LDA predicts that B2 ScPt (space group Pm-3m) has an E_f of -1.2 eV atom⁻¹. Measurements on it find a formation enthalpy of -209.6 kJ/mol.

r2SCAN+D3 predicts that Ag2MoO4 (space group Fd-3m) (remark: D3 may have made this false) has an E_f of -1.3 eV atom⁻¹. In experiments on it, the formation enthalpy is -200.4 kcal/mol.

vdW-DF-cx gives wurtzite InN (space group P63mc) an E_f of 0.0 eV atom⁻¹. When it is measured, the formation enthalpy is -4.8 kcal/mol (298 K).

RPBE gives hexagonal MgB2 an E_f of -0.1 eV atom⁻¹. As measured, it has a formation enthalpy of -51.5 kJ/mol (calorimetry).

rVV10 predicts that K2Au2SnS4 (space group P-1) has an E_f of -0.7 eV atom⁻¹.

r2SCAN predicts that GaNb4S8 (space group F-43m) has an E_f of -1.2 eV atom⁻¹.

LDA predicts that Nd2Ti2O7 (space group P21) has an E_f of -3.6 eV atom⁻¹.

optB88-vdW gives α-K2Hg3Sn2S8 an E_f of -0.6 eV atom⁻¹.

revPBE+D3 predicts that Cs5P5Se12 (space group P-4, No. 81) has an E_f of -0.6 eV atom⁻¹.

LAK gives rock salt YbS an E_f of -2.4 eV atom⁻¹. When it is measured, the formation enthalpy is -97.9 kcal/mol (298 K).

B3LYP gives löllingite-type RuAs2 an E_f of -0.4 eV atom⁻¹.

BEEF-vdW predicts that chalcopyrite ZnSiP2 (space group I-42d, No. 122) has an E_f of -0.3 eV atom⁻¹. Experiment gives ZnSiP2 (I-42d) a formation enthalpy of -123.9 kJ/mol.